## Hf2N2Se (space group C2/m)
evGW0@PBEsol results
calculated band gap: 1.33 eV

## CdTiTeO6 (space group P312)
GGA-PBEsol results
formation energy: -1.78 eV per atom

## Nb7Ta2 (space group C2/m), +1% biaxial strain in the (100) plane
r²SCAN results
remark: without LO-TO splitting
highest zone-center phonon frequency: 195 cm⁻¹

## O6Sb2SnSr (space group R3), +4.5% uniaxial strain along [0001], other dimensions held
HSE results
calculated band gap: 4.37 eV

## CsRbSc2Se4 (space group P-6m2)
r²SCAN results
static dielectric constant: 13.7

## NbPt4 (space group I4/m)
MACE-MPA-0 (machine-learned potential) results
formation energy: -0.54 eV per atom

## AuInY (space group P-62m)
OFR2 results
density of states within about 0.2 eV of the Fermi level: 0.349 states/eV per atom

## BaMnP2Rh (space group I-4m2)
MS-B86bl results
density of states within about 0.2 eV of the Fermi level: 0.541 states/eV per atom

## pyrochlore Lu2O7Ti2 (space group Fd-3m), +1% uniaxial strain along [001]
DD-RSH-CAM results
calculated smallest direct gap: 5.474 eV

## 2H-BaNiO3, +3% biaxial strain in the (0001) plane
r²SCAN results
volume: 13.9 Å³ per atom
measured: unstrained BaNiO3 (P63/mmc): volume 13.20 Å³/atom (diffraction)

## BeS5Zn4 (space group R3m)
r²SCAN results
formation energy: -1.02 eV per atom

## O6V2Zn (space group Amm2), +2% biaxial strain in the (001) plane
HSE results
calculated band gap: 3.40 eV
measured: unstrained O6V2Zn (C2/m): band gap 2.09 eV (powder, diffuse reflectance)

## Bi2S5Sr2 (space group C2/m)
WC results
remark: doubtful: it includes the strain energy of another functional's geometry
formation energy: -1.12 eV per atom

## β-WB (space group Cmcm), +2.4% uniaxial strain along [010], other dimensions held
HSE results
calculated band gap: 0.00 eV
measured: unstrained WB (β, orthorhombic Bf CrB-type, Cmcm): band gap 0 eV (metallic, no gap)

## Bi2O6Sr (space group P-31m), +4.5% biaxial strain in the (10-10) plane
vdW-DF-cx results
volume: 17.5 Å³ per atom
measured: unstrained Bi2O6Sr (P-31m): volume 15.77 Å³/atom (diffraction)

## Mg2O4Si (space group Cmc21), -1.2% biaxial strain in the (001) plane
SevenNet-l3i5 (machine-learned potential) results
volume: 8.8 Å³ per atom
measured: unstrained Mg2O4Si (Pnma): volume 10.37 Å³/atom (295 K, diffraction)

## MgSSe2Zn2 (space group Cm)
r²SCAN results
density: 4.202 g/cm³
mean distance to the nearest neighbour: 2.401 Å
lattice constant a: 13.30 Å
lattice constant b: 3.994 Å
lattice constant c: 5.667 Å
β of the conventional cell: 115.0 °

## AuNi2Pt3 (space group P4/mmm), at 10 GPa
SevenNet-0 (machine-learned potential) results
remark: without LO-TO splitting
highest zone-center phonon frequency: 234 cm⁻¹

## GaPd7 (space group Fm-3m)
GGA-PBEsol results
remark: without LO-TO splitting
highest zone-center phonon frequency: 250 cm⁻¹

## MgCaO2 (space group R-3m)
GGA-PBEsol results
calculated band gap: 4.36 eV

## Cd2In2S8Zn3 (space group F222)
HSE results
volume: 23.4 Å³ per atom

## C2Ti2W (space group R3m)
r²SCAN results
density of states within about 0.2 eV of the Fermi level: 0.245 states/eV per atom

## TaTi3C2N2 (space group I4/mmm)
r²SCAN results
volume: 10.1 Å³ per atom

## D019 Co3W (space group P63/mmc), -1% uniaxial strain along [0001]
PET-OMat-S (machine-learned potential) results
energy relative to the unstrained cell: 1.631 meV/atom
uniaxial stress, positive in tension: -4.479 GPa